Simulation summary

[DFT (LDA)] monoclinic Au3CuSn4 (space group P2/m, no. 10): density of states within about 0.2 eV of the Fermi level = 0.323 states/eV per atom
[r²SCAN+D3(BJ)] monoclinic CuZn3O4 (space group Cm, no. 8): density of states within about 0.2 eV of the Fermi level = 0.517 states/eV per atom
[DFT-PBE] orthorhombic Sr4In2PN (space group Amm2, no. 38), ε = +2% along [100], all other strain components zero (remark: doubtful: the average over energy may be far from the value at the Fermi level itself, and can even change the other way): density of states within about 0.2 eV of the Fermi level = 0.507 states/eV per atom
[DFT-PBE] trigonal TiMo2CN2 (space group P-3m1, no. 164): density of states within about 0.2 eV of the Fermi level = 0.491 states/eV per atom
[AM05] Cr3C2N (space group P-62m), -0.8% biaxial strain in the (0001) plane (remark: doubtful): density of states within about 0.2 eV of the Fermi level = 0.392 states/eV per atom, energy relative to the unstrained cell = 2.627 meV/atom, mean in-plane stress, positive in tension = -6.533 GPa
[DFT-PBE] tetragonal MoGeSi (space group I4mm, no. 107), ε = +4.5% along [110], all other strain components zero (remark: doubtful): density of states within about 0.2 eV of the Fermi level = 0.135 states/eV per atom
[DFT-PBEsol] hexagonal BaPtPb (space group P-6m2, no. 187): density of states within about 0.2 eV of the Fermi level = 0.630 states/eV per atom, mean Fermi velocity = 5.495 10⁵ m/s
[vdW-DF2] orthorhombic Ag5NiSn2 (space group Pmm2, no. 25), at a pressure of 6 GPa: density of states within about 0.2 eV of the Fermi level = 0.381 states/eV per atom
[DFT (LDA)] orthorhombic IrNiGeSi (space group Pmc21, no. 26): density of states within about 0.2 eV of the Fermi level = 0.322 states/eV per atom
[DFT-PBE] trigonal HfMo3N4 (space group P-3m1, no. 164), -1.5% equibiaxial strain in (0001): density of states within about 0.2 eV of the Fermi level = 0.364 states/eV per atom, energy relative to the unstrained cell = 9.351 meV/atom, mean in-plane stress, positive in tension = -9.556 GPa
[rSCAN] Pb2Si2CGe3 (space group Amm2): density of states within about 0.2 eV of the Fermi level = 0.278 states/eV per atom
[DFT-PBE] orthorhombic Fe2CSe (space group Pmc21, no. 26), lattice parameters set to Fe2CTe values: density of states within about 0.2 eV of the Fermi level = 0.778 states/eV per atom, spin polarisation near the Fermi level = -58.68 %, largest spin moment on one atom = 1.486 μB
[TPSS] cubic Au3Si (space group Fm-3m, no. 225): density of states within about 0.2 eV of the Fermi level = 0.182 states/eV per atom, mean Fermi velocity = 11.62 10⁵ m/s
[RPBE] rock-salt ErSb (space group Fm-3m), +2% biaxial strain in the (111) plane (remark: doubtful: the cells may be in different spin or electronic states, so their differences needn't come from the stated change): density of states within about 0.2 eV of the Fermi level = 0.143 states/eV per atom, spin polarisation near the Fermi level = 2.55 %, largest spin moment on one atom = 3.032 μB [measured: unstrained ErSb (Fm-3m): ordered moment = 7 μB (for Er)]
[PBE+SOC] tetragonal InGaBi2 (space group P-4m2, no. 115), lattice parameters set to InGaSb2 values (remark: doubtful): density of states within about 0.2 eV of the Fermi level = 0.096 states/eV per atom
[WC] tetragonal LaNi2As2 (space group P4/nmm, no. 129): density of states within about 0.2 eV of the Fermi level = 0.438 states/eV per atom
[DFT-PBE] hexagonal Au2AgSn (space group P-6m2, no. 187), +2% equibiaxial strain in (0001): density of states within about 0.2 eV of the Fermi level = 0.442 states/eV per atom
[DFT-PBEsol] Ni2Cu3Al3 (space group P4mm): density of states within about 0.2 eV of the Fermi level = 0.398 states/eV per atom
[TPSS] monoclinic SnGe7 (space group Cm, no. 8), +2.25% [010]/[100] shear strain: density of states within about 0.2 eV of the Fermi level = 0.037 states/eV per atom, energy relative to the unstrained cell = 1.310 meV/atom, shear stress = 0.737 GPa
[DFT-PBE] TiSSe, sheet, +1.2% biaxial strain in its plane: density of states within about 0.2 eV of the Fermi level = 0.190 states/eV per atom, energy relative to the unstrained cell = 2.247 meV/atom, mean in-plane stress, positive in tension = 0.973 N/m
[DFT (LDA)] hexagonal W3Mo2N5 (space group P-6m2, no. 187): density of states within about 0.2 eV of the Fermi level = 0.547 states/eV per atom
[DFT (LDA)] rhombohedral Ag4AsH (space group R-3m, no. 166): density of states within about 0.2 eV of the Fermi level = 0.352 states/eV per atom
[DFT-PBEsol] La6AlPb (space group P4/mmm): density of states within about 0.2 eV of the Fermi level = 1.384 states/eV per atom
[DFT-PBE] hexagonal Mn2CoPd (space group P-6m2, no. 187) (remark: not the ground state): density of states within about 0.2 eV of the Fermi level = 0.638 states/eV per atom, mean Fermi velocity = 3.698 10⁵ m/s, spin polarisation near the Fermi level = -16.10 %, largest spin moment on one atom = 3.538 μB, Drude plasma energy (mean over directions) = 4.835 eV, Drude plasma energy (in the basal plane) = 5.057 eV
[DFT-PBE] rhombohedral dicalcium nitride (space group R-3m, no. 166), at a pressure of 3 GPa: density of states within about 0.2 eV of the Fermi level = 0.321 states/eV per atom, mean Fermi velocity = 4.309 10⁵ m/s, Drude plasma energy (mean over directions) = 2.662 eV, Drude plasma energy (in the basal plane) = 3.171 eV, Drude plasma energy (along c) = 1.076 eV, resistivity times mean free path, ρλ (mean over directions) = 30.15 10⁻¹⁶ Ω m² [measured: Ca2N (R-3m) at ambient pressure: plasma energy = 2.78 eV (Drude-Lorentz fit to reflectivity)]
[DFT-PBE] TiNbGe2Si2 (space group C2), +1.6% biaxial strain in the (100) plane: density of states within about 0.2 eV of the Fermi level = 0.317 states/eV per atom, energy relative to the unstrained cell = 7.476 meV/atom, mean in-plane stress, positive in tension = 4.837 GPa
[DFT-PBE] tetragonal Ag3AuCl4 (space group I4/mmm, no. 139): density of states within about 0.2 eV of the Fermi level = 0.081 states/eV per atom
[DFT-PBEsol] hexagonal NiCu (space group P-6m2, no. 187) (remark: doubtful): density of states within about 0.2 eV of the Fermi level = 1.262 states/eV per atom
[DFT-PBE] CoBiTe (space group P2/m), +2.4% uniaxial strain along [100]: density of states within about 0.2 eV of the Fermi level = 0.579 states/eV per atom, energy relative to the unstrained cell = 3.379 meV/atom, uniaxial stress, positive in tension = 1.935 GPa
[DFT-PBE] tetragonal Mn2Au3Ni3 (space group P-4m2, no. 115), lattice parameters set to Mn2Pd3Ni3 values (remark: doubtful): density of states within about 0.2 eV of the Fermi level = 0.278 states/eV per atom, spin polarisation near the Fermi level = 25.30 %
[DFT-PBE] Sb (space group Pm-3m) (remark: doubtful): density of states within about 0.2 eV of the Fermi level = 0.515 states/eV per atom
[DFT (LDA)] HfZrN2 (space group P-6m2), +1.5% biaxial strain in the (10-10) plane: density of states within about 0.2 eV of the Fermi level = 0.275 states/eV per atom